crystal  symmetry  system  theory  remark  result  measured
ordered W$_{0.75}$Mo$_{0.25}$Se$_{2}$  Pmm2  uniaxial strain ∥ [010]: +3.6%, transverse dimensions constant  HSE06@PBE  -  computed VBM–CBM gap 1.4 eV  -
Pb$_{2}$HgSn$_{2}$Te$_{5}$  P4mm  biaxial ε$_{∥}$ = +2%, (001) plane  PET-OMAD-S (machine-learned potential)  -  strain energy per atom 7.331 meV/atom; average in-plane normal stress (+ tensile, − compressive) 1.912 GPa  -
SiIn  P63mc  -  DFT (PBE)  -  volume per atom 28 Å³/atom  -
PbMgSe2  P3m1  -  TASK  -  computed smallest valence-to-conduction band gap at the same k-point 2.677 eV  -
Be2Pd3  Fmmm  -  DFT (PBE)  doubtful: it relaxed to a cell whose proportions differ from the given one's by over 8%  E$_{form}$ -0.6 eV atom⁻¹  -
Si$_{3}$C$_{5}$  -  2D form  HSE06@PBE  doubtful  ionisation energy 5.4 eV  -
B$_{2}$NAs  P-4m2  +1% (110) biaxial strain, out-of-plane dimension fixed  r2SCAN meta-GGA  -  computed smallest valence-to-conduction band gap at the same k-point 0.148 eV  -
AlB$_{5}$N$_{5}$P  P3m1  -  GFN1-xTB (tight binding)  -  D(E) averaged from about 0.4 eV below to about 0.4 eV above E$_{F}$ 0.161 states/eV per atom  -
AgCuPtSn  F-43m  -  PW91  -  computed VBM–CBM gap 0.0 eV  -
ordered Si$_{0.5}$Ge$_{0.5}$  Pmna  -  GFN1-xTB (tight binding)  without LO-TO splitting  top zone-centre optical mode 438 cm-1  Si0.5Ge0.5 (diamond-type random alloy, Fd-3m): highest zone-centre phonon 490 cm⁻¹ (film, 300 K, Raman scattering)
GeSc$_{2}$Te$_{4}$  Cccm  -  SevenNet-0 (machine-learned potential)  -  VRH shear modulus G 18.25 GPa; Young's modulus E in the Hill approximation 47.44 GPa; highest phonon frequency at q = 0 for the cell used in the calculation 189.2 cm-1; energy difference ΔE with respect to the I-4m2 ordered configuration 15.26 meV/atom  -
ordered SrHf$_{0.5}$Zr$_{0.5}$O$_{3}$  P4/mmm  -  SevenNet-l3i5 (machine-learned potential)  -  volume per atom 14 Å³/atom  -
VGeSi  F222  using the TiGeSi cell parameters  DFT (PBE)  -  computed VBM–CBM gap 0.0 eV  -
IrCu$_{5}$Al$_{6}$  Pmmm  -  MACE-MPA-0 (machine-learned potential)  -  lowest ω$_{opt}$(Γ) (< 0 if imaginary) 69.78 cm-1  -
Hg$_{2}$AsCl  R3m  -  DFT (PBE)  -  E$_{form}$ -0.2 eV atom⁻¹  -
ε-Ag$_{3}$Sn  -  -  DFT (PBEsol)  -  unit-cell parameter a 4.787 Å; b lattice parameter 5.925 Å; lattice constant c 5.123 Å; ρ 10.11 g/cc; average distance from each atom to its closest neighbor 2.917 Å; minimum first-shell coordination distance d$_{min}$ of Ag 2.909 Å  a = 2.99, c = 4.81 Å (on the paper's own axes), density 9.83 g/cm³ (aged filings)
ordered Sc$_{0.25}$Al$_{0.75}$N  C2/m  -  DFT (PBEsol)  -  volume per atom 11 Å³/atom  -
Bi3AsSe3  R3m  -  r2SCAN meta-GGA  -  ρ 6.567 g/cc; average distance from each atom to its closest neighbor 2.508 Å; unit-cell parameter a 10.95 Å; lattice constant c 6.857 Å; mean distance d$_{avg}$ of the 14 nearest atoms from the Bi site 3.905 Å  -
AgCuIn$_{2}$  Pmm2  -  PET-MAD-S 1.6 (machine-learned potential)  -  volume per atom 19 Å³/atom  -
MnSeO$_{4}$  Cmcm  magnetic ordering: ferromagnetic  DFT (PBE)  -  largest single-site spin moment (m$_{max}$) 4.064 μB  MnSeO4 (α, NiSO4 type, Cmcm): ordered moment 4.76 μB (for Mn, 5 K, neutron diffraction)
β-GaSe  P6$_{3}$/mmc  -  HSE06@PBE  -  computed VBM–CBM gap 1.7 eV  band gap 2.0 eV
WMoSiN  Pmm2  -  revPBE  -  volume per atom 13 Å³/atom  -
ordered YSc$_{1.5}$Al$_{0.5}$N$_{3}$  C2/m  P = 5 GPa  HSE06+D3(BJ)  -  computed VBM–CBM gap 1.2 eV  -
ordered Cd$_{0.2}$Zn$_{0.8}$Te  R3m  -  Stillinger-Weber (force field)  -  elastic modulus C$_{44}$ 17.44 GPa  -